Q: What does HSE give for niobium subcarbide (No. 164) (uniaxially strained by -3.6% along [0001])?
A: The calculated energy band gap is 0.0 eV.
Experiment gives unstrained NbC0.5 (alloy, orthorhombic) a band gap of 0 eV (a metal, no gap).

Task: estimate the MS-B86bl result for hafnium germanide (HfGe) (No. 63) (remark: doubtful).
Answer: mean Fermi speed 4.573 10⁵ m/s

Task: estimate the r2SCAN+rVV10 result for potassium sodium lead bromide (KNaPb₂Br₆) (No. 146) (uniaxially strained by +2.4% along [1-100]).
Answer: elastic strain energy 0.696 meV per atom and uniaxial tensile stress (negative in compression) 0.273 GPa

Task: estimate the HSE result for intermetallic Mo₂Cr₃Fe (No. 166).
Answer: density of states within about 0.2 eV of the Fermi energy 0.698 states/eV per atom

Task: estimate the HISS result for intermetallic ScTiAg (No. 129).
Answer: calculated energy band gap 0.0 eV

Task: estimate the PET-OMAD-S (machine-learned potential) result for MgZnAl (P-62m).
Answer: E_form -0.1 eV atom⁻¹

Task: estimate the LDA result for α-beryllia (biaxial ε∥ = +1.5%, (11-20) plane).
Answer: average volume per atom 7 Å^3/atom
When unstrained BeO (P63mc) is measured, the volume is 6.90 Å³/atom (diffraction).

Q: What does AM05 give for yttrium cobalt germanide (YCo₂Ge₂) (No. 139)?
A: The lowest zone-center optical phonon frequency (negative if imaginary) is 139.4 cm^-1.

Q: What does r²SCAN give for intermetallic TaRu (No. 129)?
A: The density of states within about 0.2 eV of the Fermi energy is 0.764 states/eV per atom, the mean Fermi speed is 3.628 10⁵ m/s, the free-carrier plasma energy averaged over all directions is 4.824 eV, the basal-plane Drude plasma energy ħω_p is 5.358 eV, the intraband plasma energy for polarisation parallel to the c axis is 3.522 eV and the orientation-averaged ρλ product is 10.25 10⁻¹⁶ Ω m².

Task: estimate the HSE result for intermetallic Cu₇In (No. 225) (lattice fixed to that of Pt₇In).
Answer: calculated energy band gap 0.0 eV

Task: estimate the r2SCAN+rVV10 result for VCr3S6 (R-3) (remark: not the ground state).
Answer: E_form -1.2 eV atom⁻¹

Q: What does r²SCAN give for lanthanum molybdenum oxide (La₆MoO₁₂) (No. 148) (biaxial ε∥ = +0.75%, (10-10) plane) (remark: without LO-TO splitting)?
A: The highest-frequency Γ mode without LO–TO splitting is 715 cm^-1.